[HISS+SOC] CdHgS2 (cadmium mercury sulfide) (space group No. 31), on the lattice of CdHgSe2: computed minimum direct band gap = 1.295 eV
[DD-RSH-CAM] NaLiMgS2 (sodium lithium magnesium sulfide) (space group No. 156): computed minimum direct band gap = 4.843 eV
[GGA-PBEsol] LiPbN (space group P63mc): computed minimum direct band gap = 1.066 eV
[GGA-PBEsol] NaIn2I3 (sodium indium iodide) (space group No. 71): computed minimum direct band gap = 1.646 eV
[OFR2] Cs3K2AgSb2 (cesium potassium silver antimonide) (space group No. 166), -1.5% biaxial strain in the (0001) plane: computed minimum direct band gap = 1.693 eV
[TASK] Mg4SeTe3 (space group No. 115): computed minimum direct band gap = 4.177 eV
[PBEsol0] LaHCl2 (space group No. 194): computed minimum direct band gap = 6.177 eV
[HSE] Ca3Cd2Cu2As4 (calcium cadmium copper arsenide) (space group No. 164), -2.25% biaxial strain in the (11-20) plane: computed minimum direct band gap = 0.993 eV, E_strained − E_unstrained = 8.759 meV per atom, average in-plane stress (tensile positive) = -2.956 GPa
[DSH] K2AcAlSe4 (potassium actinium aluminum selenide) (space group No. 10): computed minimum direct band gap = 2.113 eV
[PBEsol0] InAl2As2Bi (space group No. 156): computed minimum direct band gap = 0.824 eV
[LDA] α-germanium(II) sulfide, -0.8% uniaxial strain along [001] (remark: doubtful: it relaxed to a cell whose proportions differ from the given one's by over 8%): computed minimum direct band gap = 1.000 eV; vs experiment: unstrained GeS (Pnma): smallest direct gap 1.6 eV (single crystal, room-temperature absorption)
[LDA] Sr4TeSe3 (space group P4/mmm): computed minimum direct band gap = 1.593 eV
[r²SCAN0] Rb4AuI3 (rubidium gold iodide) (space group No. 65): computed minimum direct band gap = 4.783 eV
[TASK] wurtzite-derived zinc silicon nitride, +1% biaxial strain in the (001) plane: computed minimum direct band gap = 4.912 eV
[BEEF-vdW] Ga2AlPAs2 (space group No. 119), +0.8% biaxial strain in the (001) plane: computed minimum direct band gap = 0.961 eV
[DD-PBE0] CdZn5S4Se2 (space group No. 156), +2.25% shear strain between [0001] and [11-20]: computed minimum direct band gap = 2.628 eV